Calculations on the (11-20) surface plane of rhombohedral VGaO2 [R-3m, #166] (4.1 Å film) with DFT-HSE06 yield a theoretical VBM–CBM gap of 0.00 eV.
Calculations on a sheet of CrGa2S4 [P-3m1] (1 layer) with OFR2 yield a net spin moment of 0.52 μB per atom.
Calculations on a neutral Na vacancy (site 1 of 2) in Na2PbMnBr6 [R3] (30-atom cell, from the pure elements) with DFT-PBEsol yield a ΔEf of 3.05 eV.
Calculations on Br(Se) (next to 3 Cd and 1 Hg) in rhombohedral Cd2Hg2SSe3 [R3m, #160] (1 in 12) with DFT-r2SCAN yield a ΔE_sub of 0.11 eV.
Calculations on rhombohedral La4Zn3Ga [R-3m, #166] with HISS yield a theoretical VBM–CBM gap of 0.00 eV.
With DFT-PBEsol, we obtain for Ga(Ge) in triclinic Hf3Ge [P1, #1] (1 in 8) a near-Fermi-level density of states (DOS, window half-width ≈ 0.4 eV) of 0.888 states/eV per atom.
With rVV10, we obtain for the (010) surface plane of orthorhombic Sc3NiZn2 [Cmmm, #65] (6.9 Å film) a near-Fermi-level density of states (DOS, window half-width ≈ 0.2 eV) of 1.274 states/eV per atom.
Calculations on the (101) surface plane of tetragonal Ir2Rh [P4/mmm, #123] (10.5 Å film) with MACE-MPA-0 (machine-learned potential) yield a surface energy per unit area of 2.76 J/m².
Calculations on a sheet of V2Se3 [C2/m] (1 layer) with r²SCAN+D3(BJ) (remark: doubtful: the average over energy may be far from the value at the Fermi level itself, and can even change the other way) yield a near-Fermi-level density of states (DOS, window half-width ≈ 0.2 eV) of 0.363 states/eV per atom.
Calculations on the (010) surface plane of monoclinic Ag2CdSiS3Te [Cm, #8] (11.8 Å film) with DFT-r2SCAN yield an electron affinity χ of 4.15 eV.
Calculations on cubic CrNi3S4 [P-43m, #215] with DFT-PBEsol yield a near-Fermi-level density of states (DOS, window half-width ≈ 0.4 eV) of 0.793 states/eV per atom, a spin polarization near EF of -4.68 % and a largest local spin magnetic moment μ_spin of 0.119 μB.
Calculations on monoclinic PdNiSn [P21/m, #11] with DFT-PBEsol (remark: without LO-TO splitting) yield a highest optical phonon frequency at Γ of 233 cm-1.
Calculations on Zr substituting for Nb (site 1 of 2) in Nb3S4 [P-3m1] (1 in 12) with optB88-vdW (remark: doubtful: it includes the strain energy of another functional's geometry) yield a ΔE_sub of -1.42 eV.
Calculations on the (001) surface plane of tetragonal Sc2TiMnSi2 [P-4m2, #115] (21.1 Å film) with DFT-r2SCAN (remark: doubtful) yield a surface energy per unit area of 1.11 J/m².
With TASK, we obtain for the (0001) surface plane of rhombohedral Sc4RhNi2 [R-3m, #166] (14.4 Å film) an electron work function of 2.14 eV.
With DFT-HSE06, we obtain for tetragonal Nb6WRh [I4/mmm, #139] a theoretical VBM–CBM gap of 0.00 eV.
Calculations on the (11-20) surface plane of trigonal Ga4NP2As [P3m1, #156] (7.4 Å film) with DFT-PBEsol (remark: doubtful: the reference from which the result counts may be unsound) yield a surface energy per unit area of 0.41 J/m².
With DFT-PBEsol, we obtain for a (001) slab of LaRuSn (about 10 Å thick (on the ordered crystal's own axes)) an electron work function of 2.89 eV.
Calculations on the (101) surface plane of tetragonal La4PdNi [P4/mcc, #124] (9.5 Å film) with HSE03 yield a near-Fermi-level density of states (DOS, window half-width ≈ 0.2 eV) of 1.032 states/eV per atom.
With r²SCAN+rVV10, we obtain for S(Te) (site 1 of 3) in monoclinic ZrTe3 (zirconium tritelluride) [P21/m, #11] (1 in 24) a ΔE_sub of -0.73 eV.
Calculations on orthorhombic Ca2Zn2SO3 [Pmm2, #25] with DFT-PBEsol yield a ρ of 4.399 g/cc, an average distance from each atom to its closest neighbor of 2.197 angstrom, a unit cell dimension a of 3.243 angstrom, a lattice parameter b of 5.141 angstrom, a c lattice constant of 6.589 angstrom and a mean O–neighbor distance (6 nearest neighbors) of 2.363 angstrom.
Calculations on monoclinic MgAs2P2 [P21/c, #14] with evGW0@r²SCAN yield a theoretical VBM–CBM gap of 0.85 eV.
With PBEsol+DMFT, we obtain for MnAu7In2Sb2 [I4/mmm] (remark: not the ground state) a max. long-lived d moment (PM state) of 3.889 μB and a largest equal-time local magnetic moment of any d shell of 3.958 μB.
Calculations on the (101) surface of Ta3B2 [P4/mbm] (5.8 Å film) with DFT-r2SCAN yield a near-Fermi-level density of states (DOS, window half-width ≈ 0.2 eV) of 0.494 states/eV per atom.
With DFT-PBEsol, we obtain for Hf substituting for Ta in TaRhCo4 [F-43m] (1 in 4) a near-Fermi-level density of states (DOS, window half-width ≈ 0.4 eV) of 1.326 states/eV per atom, a spin polarization near EF of -54.18 %, a net μ_spin per cell of 22.71 μB and a largest local spin magnetic moment μ_spin of 1.410 μB.
With DD-RSH-CAM, we obtain for Bi substituting for Y in scheelite-type YVO4 [I41/a] (1 in 4) a theoretical largest Eg near the Fermi energy of 5.174 eV and a theoretical HOMO-LUMO gap of 5.174 eV. As measured, undoped YVO4 (zircon, I41/amd) has a band gap of 3.8 eV (single crystal, optical absorption and reflectance).
Calculations on the (11-20) surface plane of trigonal Cs2KI3 [P-3m1, #164] (10.5 Å film) with SevenNet-0 (machine-learned potential) yield a surface energy per unit area of 0.11 J/m².
Calculations on the (100) surface plane of orthorhombic La3B2N4 [Immm, #71] (5.4 Å film) with r²SCAN+SOC (remark: doubtful: the cells may differ in a second way, such as a distortion that only some of them made, so their differences needn't come from the stated change) yield an electron work function of 3.09 eV.
Calculations on Fe(Pd) in A15 V3Pd (12.5% Fe) with DFT-PBEsol yield a near-Fermi-level density of states (DOS, window half-width ≈ 0.4 eV) of 1.262 states/eV per atom.
With DFT-r2SCAN, we obtain for Cu(Si)^{0} in tetragonal CaCu6Si2 [P4/mmm, #123] (36-atom cell) a mean outward relaxation of the nearest neighbours around the defect of 0.011 angstrom and a maximum displacement of a host atom from its unrelaxed position of 0.075 angstrom.
Calculations on the (010) surface of WAlO4 [Cmmm] (6.6 Å film) with DFT-PBEsol yield a theoretical VBM–CBM gap of 0.00 eV.
Calculations on orthorhombic MnRh6CdIn4 [Cmmm, #65] with DFT-r2SCAN yield a ρ of 10.68 g/cc, an average distance from each atom to its closest neighbor of 2.731 angstrom, a unit cell dimension a of 4.489 angstrom, a lattice parameter b of 13.48 angstrom, a c lattice constant of 6.391 angstrom and a mean In–neighbor distance (8 nearest neighbors) of 2.752 angstrom.